DFT results

| compound | symmetry | functional | remark | E_form [eV atom⁻¹] | experimental value |
|---|---|---|---|---|---|
| ScAuC | P63mc | DFT (r2SCAN) | - | 0.02 | - |
| ordered Al0.25In0.75P | P-43m | DFT (PBE) | - | -0.33 | - |
| rubidium azide | P4/mmm | DFT (LDA) | - | -0.40 | RbN3 (I4/mcm): formation enthalpy -0.29 kJ/mol, or -0.000751 eV/atom |
| ordered Nb0.75Ta0.25N | P-6m2 | AM05 | - | -1.23 | - |
| ordered Sn0.5Ge0.5S0.5Se0.5 | R3m | rSCAN | - | -0.29 | - |
| LiPb2Sn | Fm-3m | DFT (PBEsol) | - | -0.09 | - |
| LaPb3 | Pm-3m | PET-OMAD-S (machine-learned potential) | - | -0.37 | formation enthalpy -229.3 kJ/mol (300 K, direct isoperibol calorimetry) |
| Sn4SbAs3 | Pm-3m | DFT (PBEsol) | - | -0.05 | - |
| Ca3AsCl3 | Pm-3m | DFT (PBEsol) | - | -2.04 | - |
| strontium monosilicide | Cmcm | DFT (PBE) | - | -0.47 | formation enthalpy -103.4 kJ/mol (powder, 298 K, Knudsen effusion mass spectrometry and weight loss) |
| cadmium telluride | - | DFT (PBEsol) | - | -0.37 | formation enthalpy -101 kJ/mol (at 298 K, by metal solution calorimetry) |
| Ta3HfC4 | Pm-3m | DFT (PBEsol) | - | -0.78 | - |
| ZrWGe2 | P-6m2 | DFT (PBEsol) | - | -0.02 | - |
| Al3N2P | Imm2 | DFT (r2SCAN) | - | -1.15 | - |
| TaMo2N3 | P-62m | WC | - | -1.01 | - |
| Hf3MoAl2N2 | P3m1 | DFT (LDA) | doubtful: it includes the strain energy of another functional's geometry | -1.21 | - |
| RuZr3N4 | I4/mmm | MACE-MPA-0 (machine-learned potential) | - | -1.23 | - |
| Hf2ZrNbN4 | I-4m2 | SevenNet-l3i5 (machine-learned potential) | - | -1.58 | - |
| half-Heusler TiNiGe | - | DFT (PBEsol) | - | -0.74 | - |
| HfTa3B8 | P6/mmm | PET-OMAD-S (machine-learned potential) | - | -0.81 | - |
| ordered Cd0.5Zn0.5S | P3m1 | r2SCAN+D3(BJ) | - | -0.88 | - |
| CsRb3Pd2C4 | Cm | DFT (PBE) | doubtful: it includes the strain energy of another functional's geometry | 0.02 | - |
| TaWMoRu | F-43m | vdW-DF-cx | - | -0.09 | - |
| AuCuIn | F-43m | DFT (PBEsol) | - | 0.03 | - |
| TaNbRu2 | P4/mmm | DFT (PBEsol) | - | -0.26 | - |
| HfMoCO | P3m1 | DFT (r2SCAN) | - | -1.07 | - |
| CuAu-ordered Ga0.5Al0.5N | - | PET-OMat-S (machine-learned potential) | - | -0.98 | - |
| PtIn2 | Fm-3m | DFT (PBEsol) | - | -0.48 | - |
| TaSiC2 | P-4m2 | revPBE | doubtful: it includes the strain energy of another functional's geometry | 0.01 | - |
| Zr2TaC3 | P-3m1 | rev-vdW-DF2 | - | -0.96 | - |
| ordered Mg3Sb0.5As1.5 | Cm | DFT (PBEsol) | - | -0.53 | - |
| Cu3TaTe4 | P-43m | DFT (LDA) | - | -0.23 | - |